DFT results

HSE06 gives Al₂BP₃ (space group #44) (+2.25% biaxial strain in the (001) plane, other dimensions held) a calculated band gap of 1.6 eV. r2SCAN+D4 predicts that CdF₂ (space group #136) has a static dielectric constant of 7. Measurements on CdF2 (cubic fluorite, Fm-3m) find a static permittivity of 8 (radio-frequency impedance).